Simulation summary

[PBE+D3(BJ)] PbGeP2 (P3m1): volume = 26.9 Å³/atom
[DFT-LDA] GaBiSe2Te (R3m, #160): volume = 25.9 Å³/atom
[PET-OMAD-S (machine-learned potential)] GaBAs2 (R3m): volume = 18.0 Å³/atom
[GGA-PBE] Y3VAu5 (R-3): volume = 21.3 Å³/atom
[optB88-vdW] gallium monophosphide (P6_3/mmc, #194): volume = 25.3 Å³/atom; vs observed: GaP (F-43m): volume 20.24 Å³/atom (diffraction)
[PBE+D3(BJ)] GaNaSSe (R3m, #160): volume = 23.5 Å³/atom
[GGA-PBEsol] Cu6AlGa (Pmm2), at 10 GPa: volume = 11.3 Å³/atom
[PET-MAD-S 1.6 (machine-learned potential)] ordered Ge0.75Si0.25O2 (C2, #5): volume = 14.6 Å³/atom
[DFT-LDA] Pt4S2SeTe5 (P3m1): volume = 22.1 Å³/atom
[PBE+D3(BJ)] TaAs2 (I4/mmm): volume = 16.3 Å³/atom
[optB88-vdW] InGaO3 (R3, #146): volume = 12.0 Å³/atom; vs observed: InGaO3 (P63/mmc): volume 11.42 Å³/atom (diffraction)
[PET-OMat-S (machine-learned potential)] Al2InN3 (I4/mmm): volume = 10.2 Å³/atom